DFT results

In the lab, unstrained SiO2 (phase not stated) shows a band gap of 9.0 eV (indirect). Within SCAN, high quartz (silicon dioxide) (under biaxial strain of +1% in the (101̄0) plane) is found to have a theoretical band gap of 6.14 eV. Within PET-OMat-S (machine-learned potential), orthorhombic AgCuNiSn (space group Pmm2) is found to have a volume of 15.5 Å³/atom. Within DFT (PBE), orthorhombic strontium hafnate (space group Cmcm) (-0.5% uniaxial strain parallel to [100]) is found to have a volume of 13.9 Å³/atom. Al2O3 (space group Pnnm) (at 4 GPa) was studied in DFT (PBE), where its longest distance from O to its first shell of neighbours equals 1.813 Å and its change in volume equals -10.11 %. L12 AgAu3 (space group Pm-3m) was studied in PET-OMat-S (machine-learned potential), where its shear modulus (Hill average) equals 17.55 GPa, its Young's modulus (Hill average) equals 50.25 GPa, its elastic constant C11 equals 135.6 GPa, its elastic constant C12 equals 115.9 GPa, its elastic constant C44 equals 25.85 GPa and its Poisson's ratio (Hill average) equals 0.432. Experiment gives unstrained Ba2YNbO6 (Fm-3m) a highest zone-centre phonon of 806 cm⁻¹ (powder, Raman). cubic BYNO (space group Fm3̄m) (under +1.8% shear between [110] and [001]) was studied in DFT (PBEsol) (remark: without LO-TO splitting), where its top optical phonon equals 805 cm-1. GeZnO2 (space group P3m1) (at 10 GPa) was studied in PET-OMAD-S (machine-learned potential), where its volume equals 12.2 Å³/atom. Within HSE06@PBE, tetragonal HZO (space group P4̄m2) is found to have a theoretical band gap of 6.27 eV. monoclinic ZrTa₄C₅ (space group C2/m) (under biaxial strain of +2.4% in the (001) plane) was studied in PET-OMat-S (machine-learned potential), where its energy relative to the unstrained cell equals 24.00 meV/atom and its mean in-plane stress, positive in tension equals 13.41 GPa. Within MACE-MPA-0 (machine-learned potential), Pt3Cu (space group Pmmm) (-2.4% uniaxial strain along [001]) is found to have an energy relative to the unstrained cell of 6.321 meV/atom and a uniaxial stress, positive in tension of -6.082 GPa. hexagonal Ba₄Nb₂O₉ (space group P6₃/m) (under biaxial strain of +2.4% in the (0001) plane) was studied in PET-MAD-S 1.6 (machine-learned potential), where its volume equals 18.1 Å³/atom. Within PET-MAD-S 1.6 (machine-learned potential), trigonal Sn₃S₂Se (space group P3̄m1) (cell parameters taken from Pb₃S₂Se) is found to have a shear modulus (Hill average) of 23.80 GPa, a Young's modulus (Hill average) of 59.26 GPa, an elastic constant C11 of 69.02 GPa, an elastic constant C12 of 21.37 GPa, an elastic constant C13 of 26.31 GPa and an elastic constant C33 of 62.37 GPa. cubic TaNiSi (space group F4̄3m) was studied in r2SCAN meta-GGA (remark: without LO-TO splitting), where its top optical phonon equals 305 cm-1. Measurements on LiFePO4 (Pnma) find a volume of 10.41 Å³/atom (diffraction). tetragonal LFP (space group I4̄) (antiferromagnetic order between adjacent (101) planes) was studied in DFT (PBEsol), where its volume equals 11.9 Å³/atom. Within DFT (PBE), trigonal Nb₂WCN₂ (space group P3m1) (-1.6% uniaxial strain parallel to [0001]) is found to have a lattice constant a of 2.957 Å, a lattice constant c of 8.502 Å, a density of 10.56 g/cm³, a mean distance to the nearest neighbour of 2.198 Å, a shortest distance from Nb to its first shell of neighbours of 2.205 Å and a longest distance from Nb to its first shell of neighbours of 2.263 Å. orthorhombic CoPdNi₂ (space group Pmm2) (under biaxial strain of -2.4% in the (010) plane) was studied in DFT (PBEsol), where its volume equals 11.3 Å³/atom. Within HSE06 hybrid DFT, tetragonal Ta₃SbO₁₀ (space group P4mm) is found to have a theoretical smallest direct gap of 3.123 eV. ZrTi2N3 (space group Immm) (-0.5% biaxial strain in the (010) plane) was studied in DFT (PBE), where its lattice constant a equals 3.077 Å, its lattice constant b equals 4.399 Å, its lattice constant c equals 9.241 Å, its density equals 6.079 g/cm³, its mean distance to the nearest neighbour equals 2.136 Å and its shortest distance from Zr to its first shell of neighbours equals 2.200 Å. Within optB88-vdW, hexagonal NbSiC₂ (space group P6₃mc) (P = 10 GPa) is found to have a density of states within about 0.2 eV of the Fermi level of 0.452 states/eV per atom. Within rev-vdW-DF2, MoSeTe (space group P-3m1) (-2.4% biaxial strain in the (0001) plane) is found to have a hole mass (harmonic mean over directions) of 2.281 m_e, an energy relative to the unstrained cell of 15.86 meV/atom and a mean in-plane stress, positive in tension of -4.701 GPa. Within DFT (PBE), rhombohedral Fe₂Co₄InSb (space group R3̄m) (remark: doubtful) is found to have a density of states within about 0.2 eV of the Fermi level of 0.690 states/eV per atom and a spin polarisation near the Fermi level of -49.28 %. Within CHGNet 0.3.0+D3(BJ) (machine-learned potential), trigonal Hf₂SSe₃ (space group P3̄m1) (under biaxial strain of +1% in the (0001) plane) is found to have an energy relative to the unstrained cell of 0.795 meV/atom and a mean in-plane stress, positive in tension of 0.569 GPa. Within HSE03, cubic Sr₃PCl₃ (space group Pm3̄m) is found to have a theoretical band gap of 2.13 eV. Within DFT-LDA, hexagonal Ti₂Ga (space group P6₃/mmc) (+1% uniaxial strain parallel to [112̄0]) is found to have a density of states within about 0.2 eV of the Fermi level of 1.223 states/eV per atom. Within DFT (PBE), orthorhombic Sc₂HfGeO₇ (space group Cmc2₁) (remark: doubtful) is found to have a mean electron mass of 2.33 m_e. Within DFT (PBEsol), orthorhombic Na₂BaSi₄ (space group Ima2) (remark: doubtful: it includes the strain energy of another functional's geometry) is found to have an energy of formation of -0.21 eV/atom. orthorhombic Hf₃SnO₈ (space group Pmm2) (+2% uniaxial strain parallel to [100]) was studied in PET-OMAD-S (machine-learned potential), where its volume equals 11.1 Å³/atom. orthorhombic Co₂GeSi (space group Pmn2₁) was studied in revPBE, where its density of states within about 0.2 eV of the Fermi level equals 0.511 states/eV per atom, its spin polarisation near the Fermi level equals -24.85 % and its largest spin moment on one atom equals 0.314 μB. monoclinic HfZrW₂N₄O₄ (space group Cm) was studied in PET-OMat-S (machine-learned potential), where its volume equals 14.2 Å³/atom. Within DFT-LDA, trigonal Co₃Pd (space group P3̄m1) is found to have a density of states within about 0.4 eV of the Fermi level of 1.134 states/eV per atom, a spin polarisation near the Fermi level of -47.27 % and a largest spin moment on one atom of 1.899 μB. Ir3PtNiSi5 (space group P4mm) was studied in DFT (PBE), where its energy of formation equals -0.27 eV/atom. Hg3S2Se (space group P3m1) was studied in DFT (PBE) (remark: doubtful), where its shear modulus (Hill average) equals 13.87 GPa, its Young's modulus (Hill average) equals 37.88 GPa, its elastic constant C11 equals 70.24 GPa, its elastic constant C12 equals 38.42 GPa, its elastic constant C13 equals 31.99 GPa and its elastic constant C33 equals 78.90 GPa.